Simulation summary

Crystal  Space group  Method  Shear elastic modulus [GPa]  Young's modulus E [GPa]  Lateral contraction ratio ν  Density [g cm⁻³]  Bulk modulus [GPa]  Elastic anisotropy index Aᵁ  expt.
orthorhombic scandium molybdate  -  DFT-r2SCAN  23.7  57.4  0.21  3.06  29.5  0.97  -
TiTa  P21/m  DFT-r2SCAN  49.2  133  0.35  10.8  146  0.19  -
BaSr3Zn8  P3m1  DFT-r2SCAN  20.3  51.6  0.27  5.57  36.7  0.44  -
Hf4AuIn  P4/mmm  DFT-r2SCAN  59.0  152  0.28  13.4  117  0.97  -
potassium fluoride (KF)  Pm-3m  DFT-r2SCAN  21.7  55.7  0.28  3.00  42.7  2.5  bulk modulus = 37 GPa (B2, isothermal, high-pressure phase, extrapolated to zero pressure, static compression); KF (Fm-3m): Young's modulus = 41 GPa, Poisson's ratio = 0.28; KF (cubic, Fm-3m): density = 2.48 g/cm³ (298 K); KF (rock salt, Fm-3m): shear modulus = 16.7 GPa (295 K, Hill average of single-crystal constants, ultrasonic pulse)
Sc5Co4Au  P4/mmm  DFT-r2SCAN  59.2  149  0.26  6.69  103  0.01  -
Ba2Ge5N8  Pmn21  DFT-r2SCAN  69.2  177  0.28  5.74  133  0.34  -
BaAgBi  P63/mmc  r²SCAN+rVV10  26.2  64.7  0.23  7.69  37.8  0.39  -
TiNb4V  P-1  DFT-r2SCAN  26.8  75.4  0.41  7.53  132  1.5  -
Co5Ni2  C2/m  DFT-r2SCAN  95.4  250  0.31  9.17  221  2.1  -
bismuth metasilicate (Bi2SiO5)  C2/c  DFT-r2SCAN  31.3  76.7  0.23  7.43  43.9  1.5  Bi2SiO5 (monoclinic ferroelectric, Cc): bulk modulus = 69 GPa (300 K, high-pressure synchrotron powder XRD)
HoAgSn  P63mc  DFT-r2SCAN  46.1  116  0.26  9.27  78.8  0.19  -